Formula; Symmetry; System; Theory; Result; measured
GaCuSr2O3S; P4/nmm; shear strain of +5.4% between the [001] and [110] directions; r²SCAN; CBM effective mass 0.30 mₑ; -
In5AsSb4; R-3m; at 4 GPa; PBEsol; density of electronic states g(E) within roughly 0.2 eV on either side of the Fermi level 0.579 states/eV per atom; -
InGa3Al3P7; R3m; -; PBEsol; CBM effective mass 0.38 mₑ; -
Hg3Ru2Y; P6/mmm; -; WC; net spin moment 0.20 μ_B/atom; -
HgRbCsTe; P4222; -; TM; volume 40.7 Å3/atom; -
ordered CdS0.5Se0.5; R-3m; shear strain of +3% between the [1-100] and [11-20] directions; r²SCAN; "mean NN distance 2.745 Å; shortest Se–neighbor distance in the first coordination shell 2.803 Å; maximum first-shell bond length around selenium 2.842 Å"; -
magnesium orthosilicate; P-3m1; biaxial ε∥ = -1.6%, (0001) plane; HSE06; volume 10.2 Å3/atom; unstrained Mg2SiO4 (Pnma): volume = 10.37 Å³/atom (295 K, diffraction)
RhIrW6; Pm-3; -; rev-vdW-DF2; density of electronic states g(E) within roughly 0.2 eV on either side of the Fermi level 1.020 states/eV per atom; -
Al4Ni3Pt; Im-3m; -; PBEsol; heat of formation -0.72 eV atom⁻¹; -
In2SbAs; P-6m2; at 2 GPa; r²SCAN-L; density of electronic states g(E) within roughly 0.4 eV on either side of the Fermi level 0.432 states/eV per atom; -
Lu2NiGa; P4/mmm; -; LDA; "density of electronic states g(E) within roughly 0.2 eV on either side of the Fermi level 0.545 states/eV per atom; avg. Fermi velocity vF 4.522 10⁵ m/s"; -
Fe2CuAuO4; P-6m2; -; HSE12; net spin moment 1.25 μ_B/atom; -
OsBaF6; R-3m; -; LDA; net spin moment 0.25 μ_B/atom; -
C6H18Cr2N12; R-3; pressurized to 4 GPa; r²SCAN+rVV10; CBM effective mass 2.81 mₑ; -
Pd6In2SnSb; P-6m2; on the lattice of Ni6In2SnSb; r²SCAN; "mean NN distance 2.483 Å; average distance from the Pd site to its 11 nearest neighbors 2.671 Å"; -
Bi2PbO6; P-31m; -; M11; computed smallest valence-to-conduction band gap at the same k-point 6.393 eV; -